monoclinic GaSc7N8 (C2/m), neutral Ga on the Sc site (site 2 of 4), 32-atom supercell by r²SCAN => avg. 1NN radial relaxation around the defect (+ outward, − inward) -0.030 angstrom, largest atomic shift in the host crystal 0.088 angstrom
GaAu5Ba2, (100)-cut slab, approximately 10 Å thick, indexed in the unit cell of the ordered structure by PBEsol => a-axis length 6.496 angstrom, unit cell dimension b 9.863 angstrom, ⟨d_NN⟩ 2.726 angstrom, thickness excluding van der Waals radii 9.431 angstrom
trigonal Mg5CaP4 (P-3m1) by PBEsol => bulk modulus B_0 62 GPa
trigonal Cd3MgSTe3 (P3m1), (11-20) surface, 8.9 Å thick layer by N12-SX => electron affinity χ 3.1 eV
monoclinic Mo2W4C3 (Cm), (010) surface, 9.0 Å thick layer by HSE06 => density of states within about 0.2 eV of the Fermi energy 0.531 states/eV per atom
tetragonal Ni2UAs2 (P4/nmm), (100) surface, 4.1 Å thick layer by PBEsol => work function 4.5 eV
triclinic V2BaF12 (P1), 2D sheet, 1 ML by vdW-DF (remark: doubtful: it includes the strain energy of another functional's geometry) => heat of formation -3.2 eV/atom
La2Au4Ag3 (Fmmm), (001) surface, 21.7 Å film by PBEsol => work function 4.0 eV
BiGaO3 (P21/c), (001) surface, 11.3 Å film by HISS+SOC => calculated energy band gap 4.4 eV
tetragonal Al4Ni (I4/mmm), (110) surface, 3.9 Å thick layer by r²SCAN => density of states within about 0.2 eV of the Fermi energy 0.524 states/eV per atom
monoclinic CoTa5 (C2/m), (100) surface, 4.8 Å thick layer by EAM (force field) => surface energy 2.5 J/m²
tetragonal silver zinc tin sulfide (I-42m), I incorporated on the S sublattice, 1-in-16 replacement by SevenNet-l3i5 (machine-learned potential) => energy of substitution 0.3 eV
hexagonal Al2Ag3La (P6/mmm) by r²SCAN => a-axis length 5.740 angstrom, unit-cell edge length c 4.256 angstrom; vs measured: a = 5.565, c = 4.521 Å (diffraction)
monoclinic Al2W3NbTa2 (C2) by PBEsol => heat of formation -0.1 eV/atom
monoclinic AgMgKS2 (P2/c), neutral interstitial Xe atom, 40-atom supercell, referenced to the pure elements by r²SCAN => formation enthalpy 1.9 eV
La2Cu2P3 (P-1) by SOGGA11 => density of states within about 0.4 eV of the Fermi energy 0.166 states/eV per atom